DFT results

Compound	Symmetry	System	expt.	Functional	Result
Cu2Pd3Mg	P-3m1	biaxially strained by +4.5% in the (10-10) plane	-	PBEsol	cell volume per atom 14.3 A^3/atom
UCs2Cl6	P-3m1	-	volume = 32.61 Å³/atom (diffraction)	PET-OMat-S (machine-learned potential)	cell volume per atom 35.5 A^3/atom
CsRbNbCl4Br2	I-4m2	-	-	SevenNet-l3i5 (machine-learned potential)	cell volume per atom 34.0 A^3/atom
ordered Sr0.5Ca0.5PdAl2Si	C2	+2.4% equibiaxial strain in (100), other strain components zero	-	PBEsol	D(E) averaged from about 0.2 eV below to about 0.2 eV above EF 0.297 states/eV per atom; E(ε) − E(0) 13.26 meV atom⁻¹; direction-averaged in-plane stress σip (positive for tension) 4.437 GPa